r2SCANh gives RbCrVCl6 [P-31c] (+1% biaxial strain in the (0001) plane) a highest spin moment of any atom of 3.049 μ_B.

HSE12s predicts that Na2OsCl6 [R-3] (-0.5% (0001) biaxial strain) has a highest spin moment of any atom of 1.690 μ_B.

PBEsol+SOC gives rosiaite-type NiSb2O6 [P-31m] a highest spin moment of any atom of 1.604 μ_B and a maximum absolute site-resolved orbital moment m_orb of 0.160 μ_B. When NiSb2O6 (P42/mnm) is measured, the ordered moment is 1.6 μB (for Ni, 1.5 K, neutron powder diffraction).

HSE gives TiMn2Se6 [P-3m1] (1 GPa) a highest spin moment of any atom of 3.706 μ_B.

GGA-PBEsol predicts that K2MnGeF6 [R-3] ((0001)-plane biaxial strain: +2%, cell clamped out of plane) has a highest spin moment of any atom of 4.514 μ_B, an E_strain of 4.268 meV atom⁻¹ and a ⟨σ_∥⟩ (tension positive) of 2.683 GPa.

MS2 gives PbMn2SeTe2 [P3m1] (remark: not the ground state) a highest spin moment of any atom of 4.448 μ_B.

GGA-PBEsol predicts that NiAsO2 [P1] (spins alternating (110) planes) has a highest spin moment of any atom of 1.175 μ_B and a total energy relative to the FM-initialised calculation of -30.16 meV per Ni atom.

mTASK gives Cs3MnO4 [I-42m] (in the unit cell of Cs3ReO4) a highest spin moment of any atom of 2.003 μ_B.